{"compound": "FePt3Pd12", "space_group": "P4/mmm", "method": "r²SCAN", "magnetization M [μB/atom]": 0.55}
{"compound": "Fe5Co6Ga", "space_group": "Cmmm", "method": "SOGGA", "magnetization M [μB/atom]": 1.93}
{"compound": "HfVPt2Se8", "space_group": "P2/m", "system": "alternating spin-up and spin-down (100) planes", "method": "rVV10", "magnetization M [μB/atom]": 0.00}
{"compound": "Cu2CoCrO4", "space_group": "P-3m1", "system": "UUD spin structure", "method": "PBEsol", "magnetization M [μB/atom]": 0.12}
{"compound": "CrPt7", "space_group": "I4/mmm", "system": "+3% uniaxial strain parallel to [001]", "method": "PBEsol", "magnetization M [μB/atom]": 0.31}
{"compound": "Nb2FeIr3", "space_group": "Cmmm", "method": "r²SCAN", "magnetization M [μB/atom]": 0.21}
{"compound": "Sr2RuFeS6", "space_group": "C2/m", "method": "HSE12", "magnetization M [μB/atom]": 0.79}
{"compound": "W2Co3Cu", "space_group": "R-3m", "system": "in the Nb2Co3Cu lattice", "method": "r²SCAN", "magnetization M [μB/atom]": 1.09}
{"compound": "NiPtAl2", "space_group": "P4/mmm", "system": "on the lattice of RhPtAl2", "method": "LDA", "magnetization M [μB/atom]": 0.00}
{"compound": "LaRuSbO6", "space_group": "P312", "method": "vdW-DF-cx", "magnetization M [μB/atom]": 0.22}
{"compound": "MnCr6Al6", "space_group": "Immm", "system": "on the lattice of MnCr6Ga6", "method": "PBEsol", "remark": "doubtful", "magnetization M [μB/atom]": 0.29}
{"compound": "AmOCl", "space_group": "P4/nmm", "system": "+1.5% uniaxial strain parallel to [110]", "method": "PBEsol", "magnetization M [μB/atom]": 2.00}
{"compound": "FeCo4Mn", "space_group": "P6/mmm", "method": "PBEsol", "magnetization M [μB/atom]": 1.87}
{"compound": "Ta2CrTe6", "space_group": "C2/m", "method": "HSE06", "magnetization M [μB/atom]": 0.48}
{"compound": "Cu2MoCl6", "space_group": "R-3", "system": "+1.5% biaxial strain in the (0001) plane", "method": "TM", "magnetization M [μB/atom]": 0.22}
{"compound": "GdNdO2", "space_group": "R-3m", "method": "PBEsol+SOC", "magnetization M [μB/atom]": 2.59}
{"compound": "PtCoNi", "space_group": "P3m1", "method": "vdW-DF-C09", "magnetization M [μB/atom]": 0.92}
{"compound": "VPt2Se5Te", "space_group": "P3m1", "method": "PBEsol", "magnetization M [μB/atom]": 0.15}
{"compound": "RhNi3Cu4", "space_group": "I4/mmm", "system": "at 20 GPa", "method": "vdW-DF", "magnetization M [μB/atom]": 0.10}
{"compound": "Fe5Ge2", "space_group": "Ibam", "method": "r²SCAN", "remark": "doubtful: it relaxed to a cell whose proportions differ from the given one's by over 8%", "magnetization M [μB/atom]": 1.84}
{"compound": "AgCo4Ni3", "space_group": "P3m1", "method": "LDA", "magnetization M [μB/atom]": 1.00}
{"compound": "BaIrF6", "space_group": "R-3m", "system": "+3% strain along [11-20], no Poisson relaxation", "method": "r²SCAN", "magnetization M [μB/atom]": 0.12}
{"compound": "Fe2Co5Ni5", "space_group": "C2/m", "system": "+1% biaxial strain in the (010) plane, other dimensions held", "method": "PBEsol", "magnetization M [μB/atom]": 1.38}
{"compound": "Sr2ScFe3O9", "space_group": "P-3m1", "system": "in the Sr2LaFe3O9 lattice", "method": "TM", "magnetization M [μB/atom]": 0.68}
{"compound": "Fe10InSn", "space_group": "C2/m", "method": "mBEEF", "magnetization M [μB/atom]": 2.17}
{"compound": "NaMoIn2F6", "space_group": "P4/mmm", "system": "P4/mmm ordering, 67% unlike pairs", "method": "PBEsol", "magnetization M [μB/atom]": 0.30}
{"compound": "Cu2MnGa", "space_group": "Fm-3m", "method": "r²SCAN+SOC", "magnetization M [μB/atom]": 0.98}
{"compound": "NaCdVO4", "space_group": "Cmcm", "method": "PBE+U", "magnetization M [μB/atom]": 0.00}
{"compound": "Ag2NiGeSe4", "space_group": "I-4", "system": "spins alternating (001) planes", "method": "r²SCAN", "magnetization M [μB/atom]": 0.00}
{"compound": "C36H22Br3N10", "space_group": "P-1", "method": "LDA", "magnetization M [μB/atom]": 0.01}
{"compound": "LaCo2P", "space_group": "Cmmm", "system": "spins alternating (100) planes", "method": "PBEsol", "magnetization M [μB/atom]": 0.00}
{"compound": "SrRuO3", "space_group": "I4/mcm", "system": "at 4.5 GPa", "method": "r²SCAN", "magnetization M [μB/atom]": 0.40, "lab value": "SrRuO3 (orthorhombic distorted perovskite (GdFeO3 type), Pnma) at ambient pressure: saturation moment per atom 0.28 μB (high-field magnetization)"}